We ran r2SCAN on monoclinic ordered Sc0.5Al0.5N in C2/m (+2% uniaxial strain along [100], other dimensions held) and found that its strain energy per atom is 6.008 meV atom⁻¹ and its uniaxial stress (+ tensile, − compressive) is 9.945 GPa.
We ran LDA on YAuZnAl2 in I4mm and found that its DOS near E_F (about ±0.2 eV) is 0.395 states/eV per atom.
We ran PBEsol on LiRhS2 in P-3m1 (+1.5% shear strain between [0001] and [1-100]) (remark: doubtful) and found that its average electronic part of the relative permittivity is 14.65 and its isotropically averaged refractive index n(λ → ∞) is 3.828.
We ran optPBE-vdW on Ba2Ge3Si in P-6m2 and found that its volume is 28.5 Å3/atom.
We ran SOGGA11 on tetragonal ordered InP0.2As0.8 in I-4m2 (-1.2% biaxial strain in the (001) plane) and found that its volume is 28.2 Å3/atom.
We ran LDA on trigonal NbW3S2Se6 in P3m1 and found that its DOS near E_F (about ±0.4 eV) is 0.234 states/eV per atom.
We ran PBEsol on CrCdGaF6 in P312 and found that its electron effective mass is 1.55 m0.
When Ge3Se5O in P1 is calculated with LDA (remark: doubtful: it includes the strain energy of another functional's geometry), the heat of formation is -0.35 eV atom⁻¹.
We ran PBEsol on trigonal In7Sn2 in P-31m (-0.8% biaxial strain in the (11-20) plane) and found that its strain energy per atom is 0.686 meV atom⁻¹ and its mean in-plane normal stress in the tension-positive convention is -0.631 GPa.
When trigonal Sc2HfAu2 in P-3m1 is calculated with HSEsol, the volume is 21.5 Å3/atom.
We ran r2SCAN on rhombohedral InSbSe2 in R-3m and found that its lattice constant a is 4.200 Å, its cell parameter along the c axis is 21.40 Å, its ρ is 6.012 g/cm³ and its average nearest-neighbor distance is 2.969 Å.
We ran PBEsol on tetragonal YPt2Zn in P4/mmm and found that its heat of formation is -0.79 eV atom⁻¹.
We ran optB88-vdW on tetragonal Sb2Al3N5 in I-4m2 (at 3 GPa) and found that its DOS near E_F (about ±0.2 eV) is 0.205 states/eV per atom.
We ran PBEsol on CdSc2O in R3m and found that its ρ is 5.590 g/cm³, its average nearest-neighbor distance is 2.414 Å, its lattice constant a is 3.196 Å, its cell parameter along the c axis is 22.00 Å and its average distance from the Cd site to its 12 nearest neighbors is 3.139 Å.
When tetragonal Co3ZnAl2 in P4/mmm is calculated with HSE06, the heat of formation is -0.22 eV atom⁻¹.
When cubic RuCu3 in Pm-3m is calculated with SCAN+rVV10 (remark: doubtful), the DOS near E_F (about ±0.2 eV) is 0.814 states/eV per atom and the average band velocity magnitude at E_F is 2.934 10⁵ m/s.
We ran rSCAN on tetragonal Si3Ge2Sn in I-4m2 (-2.4% uniaxial strain along [001]) and found that its calculated lowest direct bandgap is 0.303 eV.
We ran PET-MAD-S 1.6 (machine-learned potential) on HfPdGeSi in Pmn21 and found that its volume is 17.3 Å3/atom.
We ran HSE06 on monoclinic InGaAl2Sb4 in C2/m and found that its heat of formation is 0.03 eV atom⁻¹.
We ran PBEsol+DMFT on orthorhombic Sc2TiN2 in Immm and found that its max. long-lived d moment (PM state) is 0.175 μ_B, its largest instantaneous d-shell magnetic moment is 1.475 μ_B and its quasiparticle mass renormalisation is 1.138.
When orthorhombic BaSO4 in Cmcm is calculated with PBEsol, the Debye temperature from elastic constants is 275.9 K.
When rhombohedral Se in R-3 (at 8 GPa) is calculated with LDA, the softest optical mode frequency at q = 0 (negative if unstable) is 106.5 cm-1.
When tetragonal Hf2TaC3 in I4/mmm is calculated with PET-OMAD-S (machine-learned potential) (remark: without LO-TO splitting), the highest phonon wavenumber at q = 0 (without LO–TO splitting) is 667 cm-1.
When orthorhombic Hf2N2Se in Immm is calculated with r2SCAN, the ρ is 8.816 g/cm³, the average nearest-neighbor distance is 2.255 Å, the lattice constant a is 3.573 Å, the b lattice parameter is 4.117 Å, the cell parameter along the c axis is 11.88 Å and the shortest interatomic distance involving Hf is 2.128 Å.
We ran HSE06 on hexagonal Sr2In2PAs in P-6m2 and found that its heat of formation is -0.47 eV atom⁻¹.
When triclinic GaCl2I in P-1 is calculated with LDA, the softest optical mode frequency at q = 0 (negative if unstable) is 36.01 cm-1.
We ran r2SCAN on BaMnO2 in Cmcm and found that its DOS near E_F (about ±0.2 eV) is 0.174 states/eV per atom, its spin polarization near the Fermi level is -9.88 % and its maximum local spin moment is 3.302 μ_B.
We ran HSE06 on tetragonal In2GaAlN4 in P-42m (-3% biaxial strain in the (001) plane) and found that its calculated band gap is 1.94 eV.
We ran LAK on tetragonal MgLaNS in P4/mmm and found that its calculated band gap is 0.61 eV.
When cubic Pd3In in Pm-3m (-0.75% biaxial strain in the (111) plane) is calculated with MACE-MPA-0 (machine-learned potential) (remark: without LO-TO splitting), the highest phonon wavenumber at q = 0 (without LO–TO splitting) is 179 cm-1.
When ZrSn2Te6 in R-3 is calculated with optB88-vdW (remark: doubtful: it includes the strain energy of another functional's geometry), the heat of formation is -0.31 eV atom⁻¹.
In the lab, unstrained P (orthorhombic A17 black phosphorus, Cmce) shows a highest zone-centre phonon of 467 cm⁻¹ (Raman). We ran HSE06+D3(BJ) on black P in Cmce (+1.5% shear strain between [100] and [001]) (remark: without LO-TO splitting) and found that its highest phonon wavenumber at q = 0 (without LO–TO splitting) is 495 cm-1.